With HSE06, we obtain for PbO (P4/nmm) a computed min. direct gap of 2.97 eV and a computed band-gap energy (incl. SOC) of 2.19 eV. Measurements on PbO (P4/nmm) find a smallest direct gap of 2.84 eV (300 K, optical absorption) and a band gap of 1.9 eV (tetragonal alpha-PbO, optical measurement).
Calculations on Ba2CaWO6 (Fm-3m) with HSE06 yield a computed min. direct gap of 4.37 eV, a density ρ of 6.67 g cm⁻³ and a formation energy ΔE_cp relative to the most competing phases of -62 meV per atom. In the lab, Ba2CaWO6 (I4/m) shows a band gap of 3.6 eV (powder, diffuse reflectance).